First-principles data

HSE06 gives In at the Zn position (In_Zn) in pyrite-type ZnO2 (1 out of 16) a calculated largest E_g near the Fermi energy of 2.740 eV, a calculated energy gap between occupied and unoccupied states of 2.740 eV, a net spin magnetic moment per cell of 1 μ_B and a largest single-site spin moment (m_max) of 0.475 μ_B. Experiment gives ZnO2 (Pa-3) a band gap of 4.6 eV (nanostructure, optical absorption).

mTASK predicts that a two-dimensional structure of Te2As2Se (R-3m) (layer count 3) has a calculated minimum direct band gap of 1.023 eV.

SevenNet-l3i5 (machine-learned potential) predicts that Sn at the Zr position (Sn_Zr) (next to 2 N and 2 O) in Zr8N3O2 (C2/m) (1 out of 16) has an energy of substitution of 2.13 eV.

vdW-DF3-opt1 gives La2Ir3Ga (R-3m) a DOS within ~0.4 eV of E_F of 0.541 states/eV per atom.

HSE06 predicts that V5O12 (P1) has a calculated energy gap between occupied and unoccupied states of 2.495 eV and a largest single-site spin moment (m_max) of 0.752 μ_B.

HSEsol gives a two-dimensional structure of VPtSe4 a calculated largest E_g near the Fermi energy of 1.220 eV, a calculated energy gap between occupied and unoccupied states of 1.220 eV and a largest single-site spin moment (m_max) of 1.378 μ_B.

LDA predicts that TaW6 (I4/mmm) has a DOS within ~0.2 eV of E_F of 0.350 states/eV per atom.

r2SCAN predicts that Li2CdGeS4 (Pmn21) has an atomic volume of 21.3 Å3/atom. As measured, Li2CdGeS4 (Pmn21) has a volume of 21.10 Å³/atom (296 K, diffraction).

HSE06 predicts that the Sc6PtTe2(10-10) surface (P-62m) (thickness t = 20.1 Å) has a DOS within ~0.2 eV of E_F of 0.782 states/eV per atom.

HSE06 predicts that the Al2CO(110) surface (I-42d) (thickness t = 4.7 Å) has an electron affinity χ of 3.95 eV.

vdW-DF2 gives the Mg4La2PtAg(110) surface (Amm2) (thickness t = 9.7 Å) a DOS within ~0.2 eV of E_F of 0.794 states/eV per atom.

LDA predicts that Cs2MoOCl5 (I4mm) (remark: doubtful) has a calculated largest E_g near the Fermi energy of 0.938 eV.